Simulation summary

[PBE0] strontium bismuth niobate (space group Cmc21, No. 36), on the r2SCAN structure: theoretical least direct gap = 4.38 eV [expt.: band gap = 3.43 eV (powder, UV-visible absorption edge)]
[HSE06] Ti5Si3 (space group P63/mcm): formation energy = -0.83 eV per atom [expt.: formation enthalpy = -579.9 kJ/mol (hexagonal)]
[r²SCAN] copper aluminum ditelluride (space group I-42d, No. 122): lattice constant a = 6.043 Å, lattice constant c = 11.990 Å [expt.: a = 5.976, c = 11.8 Å (chalcopyrite, 298 K)]
[BLYP] thulium nickel borocarbide (space group I4/mmm, No. 139): volume = 11.1 Å³ per atom
[r2SCAN+D4] half-Heusler HfPdSn: lattice constant a = 6.311 Å [expt.: a = 6.299 Å (diffraction)]
[PBE] chalcopyrite AgFeSe2: lattice constant a = 5.917 Å, lattice constant c = 11.037 Å
[PBEsol-1/2] niobium pentabromide (space group P-1, No. 2), on the r2SCAN+rVV10 structure: theoretical band gap = 2.31 eV [expt.: NbBr5 (phase not stated): band gap = 2.0 eV]
[rVV10] beta-HfB2O5: isotropic shear modulus = 135 GPa, isotropic Young's modulus = 338 GPa, isotropic Poisson's ratio = 0.248, elastic constant C11 = 389 GPa, elastic constant C12 = 137 GPa, elastic constant C13 = 106 GPa
[HSE06] wurtzite-derived Zn2PN3, on the r2SCAN structure: theoretical band gap = 4.17 eV [expt.: band gap = 3.8 eV (powder, 295 K, diffuse reflectance)]
[OFR2] TiFe (space group Pm-3m, No. 221): longitudinal speed of sound = 7.26 km/s, transverse speed of sound = 4.07 km/s, Debye temperature = 576 K [expt.: Debye temperature = 529 K (CsCl type, Mossbauer lattice temperature from 78-295 K slope, bare Fe atom mass assumed, 57Fe Mossbauer recoil-free fraction)]
[r2SCAN0] Rb2CuVS4 (space group Fddd, No. 70): volume = 26.9 Å³ per atom [expt.: volume = 26.55 Å³/atom (293 K, diffraction)]
[revPBE+D3] rocksalt terbium nitride: lattice constant a = 4.904 Å [expt.: a = 4.93 Å (powder)]
[revPBE+D3] L12 ZrRh3: lattice constant a = 3.894 Å [expt.: a = 3.887 Å (Cu3Au-type, rhodium-rich limit of homogeneity range)]
[rev-vdW-DF2] cadmium chloride (space group R-3m, No. 166): volume = 25.0 Å³ per atom [expt.: volume = 24.94 Å³/atom (diffraction)]
[r2SCAN+D4] erbium orthoferrite (space group Pnma, No. 62) (remark: in its own antiferromagnetic order; 4f moments left out): net magnetic moment = 0.00 μB per atom
[SCAN] zinc selenite (space group Pbca, No. 61): theoretical band gap = 4.61 eV
[r2SCANh] monoclinic arsenic telluride: bulk modulus = 17 GPa [expt.: bulk modulus = 24 GPa (powder, high-pressure X-ray diffraction)]
[mBJ] rock-salt EuS (space group Fm-3m), on the r2SCAN+rVV10 structure: theoretical band gap = 0.00 eV [expt.: optical gap = 1.64 eV (298 K, absorption edge, optical absorption)]
[revPBE] barium chromate(V) (space group R-3m, No. 166): spin moment of Cr = 0.73 μB
[PBE0] Pb2MnO4 (space group P-421c): formation energy = -1.36 eV per atom
[revTPSS] natrotantite (Na2Ta4O11): volume = 12.1 Å³ per atom [expt.: volume = 11.92 Å³/atom (293 K, diffraction)]
[revPBE] CuNb3O8 (space group P21/c): lattice constant a = 7.729 Å, lattice constant b = 5.088 Å, lattice constant c = 15.651 Å, cell angle β = 106.67 degrees [expt.: a = 7.536 Å (powder X-ray diffraction, on the paper's own axes)]
[HSE06] scheelite strontium tungstate: lattice constant a = 5.448 Å, lattice constant c = 11.979 Å [expt.: a = 5.4, c = 11.9 Å (tetragonal)]
[SCAN] LuPd3 (space group Pm-3m): formation energy = -0.93 eV per atom
[MS2] AlB2-type zirconium diboride: elastic constant C33 = 438 GPa, elastic constant C44 = 268 GPa, elastic constant C66 = 271 GPa [expt.: C33 = 436 GPa (hexagonal), C44 = 247.5 GPa (single crystal, 300 K), C66 = 255.4 GPa (single crystal, 300 K, rectangular parallelepiped resonance)]
[optB86b-vdW] K3Ta2AsSe11 (space group Cc): volume = 27.5 Å³ per atom [expt.: volume = 27.78 Å³/atom (diffraction)]
[r2SCANh] stibnite (antimony trisulfide), on the r2SCAN+rVV10 structure: theoretical band gap = 1.91 eV [expt.: band gap = 1.62 eV]
[G0W0@r2SCAN] defect chalcopyrite mercury indium selenide, on the r2SCAN+rVV10 structure: theoretical band gap = 1.64 eV [expt.: band gap = 1.45 eV]
[vdW-DF3-opt2] monoclinic zinc diarsenide: formation energy = -0.13 eV per atom [expt.: formation enthalpy = -10 kcal/mol (298 K)]
[vdW-DF3-opt2] L12 PdAu3: lattice constant a = 4.064 Å
[PBEsol, harmonic, on the crystal relaxed again in that] 1T-zirconium disulfide: highest phonon at Γ with LO-TO splitting = 342 cm⁻¹
[HSEsol] indium fluoride (space group R-3c, No. 167): formation energy = -2.67 eV per atom [expt.: formation enthalpy = -1189.9 kJ/mol (298 K)]